Computed values

According to r2SCAN+rVV10, monoclinic AlC (space group C2/m, monoclinic) has an E_form of 0.06 eV per atom.
According to r2SCAN+rVV10, NaMo3Se3 (space group P63/m) has an E_form of -0.74 eV per atom.
According to r2SCAN, tetragonal CrCoIrPdPtZn₃ (space group P4mm, tetragonal) has an E_form of -0.36 eV per atom.
At the r2SCAN level, YScO2(O2) (space group P2/c) shows an E_form of -3.18 eV per atom.
At the r2SCAN level, Al2HfN3 (space group P3m1) shows an E_form of -1.70 eV per atom.
According to r2SCAN+rVV10, trigonal Pt₂TeSe₄ (space group P31m, trigonal) has an E_form of -0.36 eV per atom.
According to r2SCAN, triclinic CuSc₃O₆ (space group P1̄, triclinic) has an E_form of -3.01 eV per atom.
At the r2SCAN+rVV10 level, tetragonal MgTiTe (space group I4/mmm, tetragonal) shows an E_form of -0.35 eV per atom.
At the r2SCAN+rVV10 level, monoclinic SrC₃ (space group C2/m, monoclinic) shows an E_form of -0.14 eV per atom.
At the r2SCAN+rVV10 level, zinc-blende InP (space group F-43m) shows an E_form of -0.35 eV per atom. In experiments on it, the formation enthalpy is -75 kJ/mol (298 K, thermochemical tables).
According to PBEsol, TiTa2Fe4IrSn3 (space group I-4m2) has an E_form of -0.23 eV per atom.
At the r2SCAN+rVV10 level, orthorhombic CuInO(AsO₄) (space group Pnnm, orthorhombic) shows an E_form of -1.36 eV per atom.
According to r2SCAN, tetragonal Li₂Sc₃P₃S (space group P4/mmm, tetragonal) has an E_form of -1.59 eV per atom.
According to HSE06, triclinic Mn₂TiWO₆ (space group P1, triclinic) has an E_form of -2.27 eV per atom.
At the r2SCAN+rVV10 level, monoclinic SiSe (space group C2/m, monoclinic) shows an E_form of -0.34 eV per atom.
At the r2SCAN level, orthorhombic TiFeAl (space group Imma, orthorhombic) shows an E_form of -0.34 eV per atom.